Simulation summary

zinc-blende aluminum arsenide (space group No. 216) by LAK => volume 23.5 Å³/atom; vs experimental value: volume 22.67 Å³/atom (diffraction)
chalcopyrite silver gallium telluride by r²SCAN0 => lattice constant a 6.355 Å, lattice constant c 12.037 Å; vs experimental value: a = 6.29, c = 11.95 Å (experiment)
L12-ordered Fe₃Pt by PET-OMat (a learned potential that was trained on PBE), at its own relaxed structure and not DFT's => energy of formation -0.08 eV/atom
Mg₁₀Si₃O₁₄(OH)₄ (space group No. 34) by r2SCAN => volume 8.8 Å³/atom; vs experimental value: volume 8.94 Å³/atom (diffraction)
D019 Mg₀.₇₅Cd₀.₂₅ by revPBE => lattice constant a 6.405 Å, lattice constant c 5.090 Å; vs experimental value: a = 6.26, c = 5.07 Å (D0_19, phase below 160 °C)
EuMnO3 (space group Pnma) by revPBE+D3 => lattice constant a 5.427 Å, lattice constant b 7.648 Å, lattice constant c 5.406 Å; vs experimental value: a = 5.866, b = 7.448, c = 5.34 Å (diffraction, on the paper's own axes)
Ba3InS4Cl (space group I4/mcm), on the r2SCAN+rVV10 structure by LC-ωPBE => calculated band gap 8.89 eV
ZnSO4·7H2O (space group P212121) by PBE => volume 9.3 Å³/atom